BeSnP₂ (space group I4̄2d, tetragonal) | GGA-PBEsol | E_form: -0.2 eV atom⁻¹
B20 CoGe (space group P2₁3, cubic) | vdW-DF-cx | E_form: -0.2 eV atom⁻¹
Ca₂SnGe (space group Amm2, orthorhombic) | optB88-vdW (remark: doubtful: it includes the strain energy of another functional's geometry) | E_form: -0.7 eV atom⁻¹
SnP (space group I4mm, tetragonal) | GGA-PBE | E_form: 0.0 eV atom⁻¹
PtPd₂NiGe₄ (space group Pm, monoclinic) | GGA-PBE (remark: doubtful: it includes the strain energy of another functional's geometry) | E_form: -0.4 eV atom⁻¹
schafarzikite-type NiSb₂O₄ | GGA-PBEsol (remark: not the ground state) | E_form: -1.2 eV atom⁻¹
Hf₂TiNb₃N₆ (space group P3m1, trigonal) | PET-MAD-S 1.6 (machine-learned potential) | E_form: -1.6 eV atom⁻¹
TaWN₂ (space group P6̄m2, hexagonal) | GGA-PBE | E_form: -0.6 eV atom⁻¹
Ti4TeS3 (space group P-6m2) | r²SCAN | E_form: -1.3 eV atom⁻¹
KF (space group Fm-3m) | SevenNet-0 (machine-learned potential) | E_form: -2.7 eV atom⁻¹ [experiment: formation enthalpy -568.61 kJ/mol, or -2.9466 eV/atom (B1, 298 K)]
Ga5AlP3Sb3 (space group P3m1) | GGA-PBEsol (remark: doubtful: it includes the strain energy of another functional's geometry) | E_form: -0.2 eV atom⁻¹
Hf2Zr2Nb2C3N3 (space group Pm) | PET-OMat-S (machine-learned potential) | E_form: -1.3 eV atom⁻¹
2-MnP₄ | GGA-PBEsol | E_form: -0.5 eV atom⁻¹
PdTeSe (space group C2/m, monoclinic) | SevenNet-l3i5 (machine-learned potential) | E_form: -0.3 eV atom⁻¹
La₂SSe₂ (space group P6̄m2, hexagonal) | GGA-PBE | E_form: -1.8 eV atom⁻¹
wurtzite GaN (space group P63mc) | PBEsol+D3(BJ) (remark: doubtful: it includes the strain energy of another functional's geometry) | E_form: -0.6 eV atom⁻¹ [experiment: formation enthalpy -160 kJ/mol]
CuAu-type NaBi | GGA-PBEsol | E_form: -0.3 eV atom⁻¹ [experiment: formation enthalpy -63.5 kJ/mol (powder)]
Rh2Sn (space group Pnma) | GGA-PBEsol | E_form: -0.4 eV atom⁻¹
WMoN2 (space group P3m1) | PET-MAD-S 1.6 (machine-learned potential) | E_form: -0.2 eV atom⁻¹
2H-WSSe | PET-OMat-S+D3(BJ) (machine-learned potential) | E_form: -0.8 eV atom⁻¹
NbWSSe₃ (space group Pm, monoclinic) | DFT-LDA (remark: doubtful: it includes the strain energy of another functional's geometry) | E_form: -0.8 eV atom⁻¹
YAlIn₂N₄ (space group Cmmm, orthorhombic) | GGA-PBE | E_form: -0.4 eV atom⁻¹
Mg₂Zn₃CdO₆ (space group Cm, monoclinic) | GGA-PBE | E_form: -1.8 eV atom⁻¹
PtPdNi2Si3Ge (space group Pm) | GGA-PBE (remark: doubtful: it includes the strain energy of another functional's geometry) | E_form: -0.5 eV atom⁻¹
Ge3Sn2SiN8 (space group C2) | PET-MAD-S 1.6 (machine-learned potential) | E_form: -0.2 eV atom⁻¹
Ni₂GeSi (space group P2₁, monoclinic) | GGA-PBE (remark: doubtful: it includes the strain energy of another functional's geometry) | E_form: -0.2 eV atom⁻¹
double perovskite Cs₂AgSbCl₆ | GGA-PBE | E_form: -1.3 eV atom⁻¹
Te₁₁Se (space group C2, monoclinic) | PBE+D3 (remark: doubtful: it includes the strain energy of another functional's geometry) | E_form: 0.0 eV atom⁻¹
ScGa₂AlO₆ (space group R3, rhombohedral) | GGA-PBE | E_form: -2.5 eV atom⁻¹
Hf₂Zr₃C₂N₃ (space group Immm, orthorhombic) | vdW-DF-C09 (remark: doubtful: it includes the strain energy of another functional's geometry) | E_form: -1.8 eV atom⁻¹
D03 Fe₃Co (space group Fm3̄m, cubic) | PET-OMat-S (machine-learned potential) | E_form: 0.0 eV atom⁻¹
Cu2TlSe2 (space group I4/mmm) | GGA-PBEsol | E_form: -0.2 eV atom⁻¹ [experiment: formation enthalpy -118.6 kJ/mol, or -0.2459 eV/atom (298 K, EMF of cells with a Cu+ solid electrolyte)]